Simulation summary

At the DFT (r2SCAN) level, GeMgSr in Pnma shows an E_form of -0.63 eV per atom. According to r2SCAN+U, Cl6CuNiRb2 in I4/mmm has an E_form of -1.43 eV per atom. According to r2SCAN+rVV10, HfRaSe3 in C2/m has an E_form of -1.89 eV per atom. At the r2SCAN+rVV10 level, Au2SnTe4Zn in I-42m shows an E_form of -0.15 eV per atom. At the DFT (r2SCAN) level, LaScMg2 in P4/mmm shows an E_form of -0.06 eV per atom. At the DFT (r2SCAN) level, Ba4LaMg5 in P4/mmm shows an E_form of -0.06 eV per atom. At the DFT (r2SCAN) level, GeNSc3 in Pm-3m shows an E_form of -1.28 eV per atom. At the DFT (r2SCAN) level, ordered Mg2In2.5Ga0.5 in P4/mmm shows an E_form of -0.09 eV per atom. According to r2SCAN+rVV10, Au2BiSb3 in R-3 has an E_form of -0.04 eV per atom. At the r2SCAN+rVV10 level, RbTlCuBr6 in P1 shows an E_form of -0.82 eV per atom. At the r2SCAN+rVV10 level, Cs2Li2Te4Ti in C222 shows an E_form of -1.19 eV per atom. At the DFT (r2SCAN) level, ordered Ti2In0.5Ga2.5 in P4/m shows an E_form of -0.45 eV per atom. At the r2SCAN+rVV10 level, C11H12Cl2 in P-1 shows an E_form of 0.12 eV per atom. At the DFT (r2SCAN) level, CuAl2S4 in I-42m shows an E_form of -0.93 eV per atom. According to r2SCAN+U, AlCrO6Sc2 in R3 has an E_form of -3.37 eV per atom. According to DFT (r2SCAN), Au2Co3Ta2 in R-3m has an E_form of -0.06 eV per atom. According to r2SCAN+rVV10, Cl2PuS2 in C2/m has an E_form of -1.66 eV per atom. At the r2SCAN+U+rVV10 level, AgCl6Co2Rb in C2/c shows an E_form of -1.18 eV per atom. According to DFT (r2SCAN), CaO6SiTe in P-31c has an E_form of -2.31 eV per atom. At the r2SCAN+U level, EuMnO3 in Pnma shows an E_form of -2.73 eV per atom. According to DFT (r2SCAN), Ge2Pd7Te in I4/mmm has an E_form of -0.39 eV per atom. According to r2SCAN+rVV10, CsRbPbS2 in C2/m has an E_form of -1.00 eV per atom. According to DFT (r2SCAN), Al4MnNiY2 in Amm2 has an E_form of -0.50 eV per atom. According to r2SCAN+rVV10, Tl3ScSb2Se6 in C2/m has an E_form of -0.74 eV per atom. At the r2SCAN+rVV10 level, C35H30BrFN4O4 in P1 shows an E_form of -0.13 eV per atom. At the DFT (r2SCAN) level, Cr2Rh4Ru3 in P-1 shows an E_form of -0.03 eV per atom. At the DFT (r2SCAN) level, Au5Li6Zn in C2/m shows an E_form of -0.48 eV per atom. At the DFT (r2SCAN) level, CuAl2-type NiZr2 shows an E_form of -0.30 eV per atom. As measured, it has a formation enthalpy of -93.5 kJ/mol, or -0.323 eV per atom (by direct synthesis calorimetry). At the r2SCAN+rVV10 level, Cl4InSc in Pbcn shows an E_form of -1.99 eV per atom. According to DFT (r2SCAN), HgOSc3 in Pm-3m has an E_form of -1.63 eV per atom. According to DFT (r2SCAN), HfMg4Y5 in P4/mmm has an E_form of -0.03 eV per atom. At the DFT (r2SCAN) level, CaSc2Zn9 in R-3m shows an E_form of -0.34 eV per atom.